First-principles data

InGa₃P₃Sb in Pm, No. 6, +2.25% shear deformation between [010] and [100] by SCAN (remark: doubtful: the gap is so narrow that the bands may be crossed or inverted) => computed band gap 0.12 eV
LiMg in P6̄m2, No. 187 by HSE06 hybrid DFT => electronic DOS in a window of about ±0.2 eV centered on the Fermi energy 0.414 states/eV per atom
gallium(II) sulfide in R3̄m, No. 166 by HSE06 hybrid DFT => computed band gap 2.43 eV [lab value: GaS (3-layer polytype, R-3m): band gap 2.55 eV (film, room-temperature photoluminescence)]
Cd₂GaPN₄ in Pmn2₁, No. 31, at the lattice parameters of Cd₂InPN₄ by r2SCAN meta-GGA => computed direct band gap 0.769 eV
Mg₅Se₂Te₃ in I4̄m2, No. 119 by DFT-LDA (remark: doubtful: it includes the strain energy of another functional's geometry) => formation energy -0.98 eV per atom
W₈NbMo in P1̄, No. 2 by HSE12s+SOC => atomic volume 15.9 Å^3/atom
Ta₃W₄Mo in Pmm2, No. 25 by PET-OMAD-S (machine-learned potential) => G_Hill 98.53 GPa, E_VRH 261.2 GPa, Poisson's ratio (Voigt–Reuss–Hill average) 0.326, speed of sound (longitudinal, polycrystalline) 4.709 km/s, shear sound speed (polycrystalline) 2.395 km/s, Debye temperature Θ_D from the average sound velocity 313.2 K
Zr6ScGa2P3 in C2/m by HSE06 hybrid DFT => electronic DOS in a window of about ±0.4 eV centered on the Fermi energy 0.627 states/eV per atom, G_Hill 28.94 GPa, E_VRH 79.04 GPa, Poisson's ratio (Voigt–Reuss–Hill average) 0.365, speed of sound (longitudinal, polycrystalline) 4.924 km/s, shear sound speed (polycrystalline) 2.267 km/s